Simulation summary

Within PBEsol, ScZrH4 in R-3m is found to have a formation enthalpy of -0.73 eV per atom.
CdSc2O4 in Fd-3m was studied in PBEsol, where its volume equals 12.9 Å³ per atom.
H2NiO2 in P-3m1 (-0.75% biaxial strain in the (0001) plane) was studied in vdW-DF-C09, where its volume equals 7.1 Å³ per atom. As measured, unstrained H2NiO2 (P-3m1) has a volume of 7.80 Å³/atom (293 K, diffraction).
corundum-type In2O3 in R-3c (+1.5% uniaxial strain along [11-20]) was studied in PBEsol, where its a-axis length equals 5.515 Å, its c-axis length equals 14.48 Å, its ρ_calc equals 7.179 g/cm^3, its average distance from each atom to its closest neighbor equals 2.133 Å, its smallest first-neighbour distance of oxygen equals 2.133 Å and its longest O bond length in the first coordination shell equals 2.274 Å. Experimentally, unstrained In2O3 (corundum type, R-3c) has a = 5.49, c = 14.52 Å and a density of 7.31 g/cm³ (calculated from cell).
Pb2CoAs2O8 in C2/m was studied in PBE+U, where its net magnetic moment μ equals 0.00 μB/atom.
Within LDA, CdAlS2Cl in P2/m is found to have an electron effective mass m* of 0.24 m₀.
CoCO3 in R-3c was studied in PBEsol (remark: not the ground state), where its volume equals 9.0 Å³ per atom. In experiments on CoCO3 (R-3c), the volume is 9.39 Å³/atom (diffraction).
Ti2VS4Se2 in P3m1 (-2% biaxial strain in the (0001) plane) was studied in PBE+D3(BJ), where its volume equals 17.8 Å³ per atom.
IrLi3N in Pm-3m was studied in PBEsol, where its ρ_calc equals 6.918 g/cm^3, its average distance from each atom to its closest neighbor equals 2.053 Å, its a-axis length equals 3.791 Å and its Li-site bond length averaged over the 2 nearest neighbours equals 1.896 Å.
Within PBE0, PbCd5S2Se4 in Cm (+0.75% uniaxial strain along [010]) is found to have a calculated minimum vertical band gap of 2.878 eV.
Pb2HfTiO6 in R3m was studied in MACE-MPA-0 (machine-learned potential), where its volume equals 13.7 Å³ per atom.
Within MACE-MPA-0 (machine-learned potential), ordered Mg0.4Zn0.6O in Imm2 (+1.2% biaxial strain in the (010) plane) is found to have a volume of 12.5 Å³ per atom.